DFT results

crystal & symmetry & case & lab value & method & remark & result \\
\hline
tetragonal ZrGeO$_{4}$ & P$\bar{4}$m2 & - & - & SCAN & - & theoretical bandgap energy 1.5 eV \\
rhombohedral ordered Si$_{3.5}$Ge$_{1.5}$C$_{2}$ & R3m & - & - & rSCAN & doubtful: it includes the strain energy of another functional's geometry & E$_{f}$ 0.2 eV atom⁻¹ \\
monoclinic In$_{2}$GeSiO$_{7}$ & C2/m & C2/m order with 100% unlike pairs & - & revPBE & - & electron effective mass 0.27 mₑ \\
NiPtRuSi6 & P3m1, trigonal & - & - & DFT-LDA & - & E$_{f}$ -0.4 eV atom⁻¹ \\
tetragonal AgCu$_{2}$AuSn$_{2}$ & I4mm & - & - & LAK & - & theoretical bandgap energy 0.0 eV \\
BaCa2Bi2 & P-3m1 & - & - & LAK & doubtful & electron effective mass 0.13 mₑ \\
6H-SiC & P63mc & started as P63mc & SiC (cubic, F-43m): smallest direct gap 6.0 eV (300 K) & HSE06 hybrid DFT & - & theoretical smallest valence-to-conduction band gap at the same k-point 4.175 eV \\
trigonal Sn$_{6}$C$_{5}$Ge & P31m & - & - & DFT (PBE) & - & E$_{f}$ 0.7 eV atom⁻¹ \\
BiI$_{3}$ & - & atomically thin sheet & - & DFT (PBEsol) & - & electron affinity (EA) 3.9 eV \\
orthorhombic Fe$_{2}$Co$_{2}$PtNi$_{7}$ & Pmm2 & - & - & PET-OMat-S (machine-learned potential) & - & E$_{f}$ -0.1 eV atom⁻¹ \\
Hf3NbSi8 & C222 & - & - & r2SCAN meta-GGA & - & E$_{f}$ -0.5 eV atom⁻¹ \\
orthorhombic CuNiCl$_{4}$ & Cmmm & - & - & DFT (PBEsol) & doubtful & unit-cell edge length b 8.370 angstrom \\
scheelite-type NaO$_{4}$I & - & - & volume 14.18 Å³/atom (diffraction) & DFT (PBEsol) & - & atomic volume 14 Å3/atom \\
tetragonal TaWCu$_{6}$ & P4/mmm & - & - & r2SCAN meta-GGA & - & N(E) within ~0.2 eV of E$_{F}$ 0.524 states/eV per atom \\
tetragonal ordered Sc$_{0.5}$In$_{0.5}$N & P4/mmm & - & - & DFT (PBEsol) & - & lattice parameter a 3.220 angstrom; c 4.607 angstrom; mass density 6.529 g/cm^3; mean NN distance 2.277 angstrom \\
orthorhombic ZnSiO$_{3}$ & Pnma & - & - & r2SCAN meta-GGA & doubtful: it includes the strain energy of another functional's geometry & energy relative to the Cm phase -75.61 meV atom⁻¹ \\